| Compound | Symmetry | System | Functional | Remark | Mean atomic volume [Å^3/atom] | expt. |
|---|---|---|---|---|---|---|
| ZnTe | P63/mmc | at 4 GPa | DFT-r2SCAN | - | 26.8 | ZnTe (F-43m) at ambient pressure: volume 28.08 Å³/atom (diffraction) |
| tetragonal Co4ZnAl3 | P4/mmm | - | DFT-r2SCAN | - | 11.3 | - |
| rhombohedral CoPd5 | R32 | - | MS-PBEl | - | 14.3 | - |
| orthorhombic Sn2Ge3Se5 | Immm | - | vdW-DF2 | - | 28.0 | - |
| trigonal Cu2Al3 | P-3m1 | uniaxially strained by +1.6% along [1-100] | DFT-r2SCAN | - | 14.6 | - |
| cubic MnIn12 | Im-3 | - | DFT-r2SCAN | - | 25.1 | - |
| LaRu2Ga | Cmcm | - | PET-MAD-S 1.6 (machine-learned potential) | doubtful: it relaxed to a cell whose proportions differ from the given one's by over 8% | 20.0 | - |
| BaNdMn2O6 | P4/mmm | - | OFR2 | doubtful: the cell isn't fully relaxed | 11.5 | - |
| C2Cl4N3As | Cmcm | - | DFT (LDA) | - | 18.3 | - |
| β-Y2NCl3 | C2/m | -1.2% uniaxial strain along [010] | PET-OMAD-S (machine-learned potential) | - | 22.0 | unstrained Y2NCl3 (C2/m): volume 21.86 Å³/atom (diffraction) |
| orthorhombic C5H10CdN4O4S2 | P2_12_12_1 | - | r2SCAN+D4 | doubtful: the cell isn't fully relaxed | 10.8 | - |
| tetragonal SrCu2Si2 | I4/mmm | at 16 gigapascals | DFT-PBEsol | - | 14.9 | - |
| C12H12CrO6 | R3 | - | rVV10 | - | 9.6 | volume 10.30 Å³/atom (293 K, diffraction) |
| monoclinic Sr2AgAuO4 | C2/m | - | MS-PBEl | - | 16.2 | - |
| mu-Nb6Fe7 | R-3m | - | DFT-r2SCAN | - | 14.5 | - |
| monoclinic Cs2HgSe2 | C2/m | (001) biaxial strain, ε = -1.2% | SevenNet-l3i5 (machine-learned potential) | - | 45.1 | unstrained Cs2HgSe2 (Pbam): volume 39.83 Å³/atom (100 K, diffraction) |